Simulation summary

When a (011) slab of orthorhombic CsDyBeTe3 [Cmcm, No. 63] is calculated with r²SCAN+rVV10, the γ_surf is 0.39 J m-2.
When Zn2GeS4 [I-42m] is calculated with Boltzmann equation in r²SCAN, the κ_ph anisotropy ratio (max/min, 300 K, r2SCAN-BTE) is 1.62, the lowest directional κ_L at 300 K (r2SCAN, phonon BTE) is 10.37 W/(m·K), the mean fractional phonon linewidth ⟨Γ/ω⟩ at T = 300 K from r²SCAN is 1.4 % and the isotropic average of the lattice thermal conductivity tensor at 300 K (Boltzmann transport, r2SCAN meta-GGA) is 12.52 W/(m·K).
We ran phonons at Γ and the response to a field (r²SCAN+rVV10) on monoclinic TlGaSe3 [P21/c, No. 14] and found that its total (electronic + ionic) dielectric constant passed to AMSET is 17.4 and its polar phonon effective energy ħω_eff is 9 meV.
We ran r²SCAN+U on monoclinic Ag2CuP4O12 [C2/c, No. 15] and found that its density is 4.06 g/cm^3 and its energy above the convex hull of competing phases is 0 meV per atom.
When GdMoO5 [P21/c] is calculated with r2SCAN (remark: the magnetic order is undecided), the site magnetic moment (max.) is 6.85 μ_B, the J_s is 0.00 T and the min(E_non-FM) − E_FM is -1 meV per magnetic atom.
We ran r²SCAN0 on monoclinic PrHfF7 [P21, No. 4] and found that its mean atomic volume is 16.7 Å^3/atom.
We ran r2SCAN on hexagonal Ti3Ni2Zn3 [P-62m, No. 189] and found that its mean atomic volume is 14.3 Å^3/atom.
We ran r2SCAN on tetragonal Hf3P [P42/n, No. 86] and found that its mean atomic volume is 18.9 Å^3/atom.
When orthorhombic Ba4FeTaO8 [Cmmm, No. 65] is calculated with r²SCAN+U, the bulk modulus B is 111 GPa.
We ran HSE06 on ilmenite-type calcium tin oxide and found that its mean atomic volume is 13.3 Å^3/atom. Experiment gives it a volume of 13.29 Å³/atom (diffraction).
When orthorhombic Na2Ba3Pd [Cmmm, No. 65] is calculated with r2SCAN, the mean atomic volume is 47.8 Å^3/atom.
When tetragonal Nb3Ge2 [P4/mbm, No. 127] is calculated with r2SCAN, the magnetic moment per atom is 0.00 μB per atom.
When orthorhombic La2(CN2)NCl [Cmmm, No. 65] is calculated with G0W0 with spin-orbit coupling, the theoretical VBM–CBM gap is 2.99 eV.
When BaSe2S [P21] is calculated with r2SCAN, the mean atomic volume is 27.5 Å^3/atom.
We ran r2SCAN on hexagonal Zr4GaC2 [P63/mmc, No. 194] and found that its mean atomic volume is 17.1 Å^3/atom.
When a (110) slab of orthorhombic NbW5 [Cmmm, No. 65] is calculated with r²SCAN+rVV10, the γ_surf is 4.01 J m-2.
We ran PBEsol with the coupling to phonons on tetragonal CoIn3 [P42/mnm, No. 136] and found that its linear specific heat coefficient is 2.58 mJ/(mol K²).
When orthorhombic Sr3As4 [Fdd2, No. 43] is calculated with r2SCAN, the theoretical minimum direct energy gap is 1.11 eV.
We ran r2SCAN on monoclinic Ca4Ni2RuC5 [C2/m, No. 12] (remark: the magnetic order is undecided) and found that its site magnetic moment (max.) is 0.14 μ_B, its J_s is 0.02 T, its unsigned degree of spin polarisation at E_F is 11 % and its min(E_non-FM) − E_FM is -1 meV per magnetic atom.
We ran r2SCAN on Hf2O(AsO4)2 [C2/m] and found that its shear modulus G is 45 GPa and its E is 115 GPa.
When ZnInAsSe [Pmn21] (plane: (1 0 0), donors: 5, acceptors: 5, bias: 0.3, permittivity: 19.1) is calculated with HSE06 with spin-orbit coupling, the theoretical difference between the lowest direct and fundamental band gaps (E_dir − E_g) is 0.00 eV and the n-side electron DOS mass is 0.11 mₑ.
When tetragonal KLiTe [P4/nmm, No. 129] is calculated with HSE06+D3, the formation energy is -1.27 eV per atom.
We ran r²SCAN+U on orthorhombic gadolinium tungstate [Pbcn, No. 60] and found that its theoretical minimum direct energy gap is 5.19 eV and its theoretical SOC-corrected band gap is 5.11 eV.
When the (10-1) surface of Sc3CO2 [C2/c] is calculated with r2SCAN, the work function is 1.84 eV.